| Compound | Space group | Functional | Result | lab value |
|---|---|---|---|---|
| Li5SeS2 | C2/m, #12 | r²SCAN | formation energy -1.34 eV per atom | - |
| TiRhBi | F-43m | r²SCAN | shear modulus 46 GPa; Young's modulus 124 GPa | - |
| Pb3I5Cl | P2/m, #10 | GGA-PBE | computed least direct gap 2.61 eV | - |
| TaFeRuAl | F-43m | r²SCAN | volume 13.7 Å³ per atom | - |
| Ca3Fe8Ge2As6 | Amm2, #38 | r²SCAN | formation energy -0.38 eV per atom | - |
| NaGe2N3 | Imm2 | DD-r²SCANH with spin-orbit coupling | computed band gap 3.15 eV | - |
| TlMn2F6 | Fm-3m | r²SCAN | formation energy -2.69 eV per atom | - |
| MgNi4Cd | F-43m | GGA-PBEsol | formation energy -0.12 eV per atom | - |
| RuCl2F2 | P21/c, #14 | r²SCAN+rVV10 | volume 19.5 Å³ per atom | - |
| LiMoO2 | P-1, #2 | HSEsol | volume 8.9 Å³ per atom | - |
| As2S3 (arsenic(III) sulfide) | Cc, #9 | vdW-DF-cx | volume 22.6 Å³ per atom | As2S3 (P21/c): volume 23.38 Å³/atom (diffraction) |
| CdCr8Ge3Se16 | R3m | r²SCAN | magnetic moment 0.86 μB per atom | - |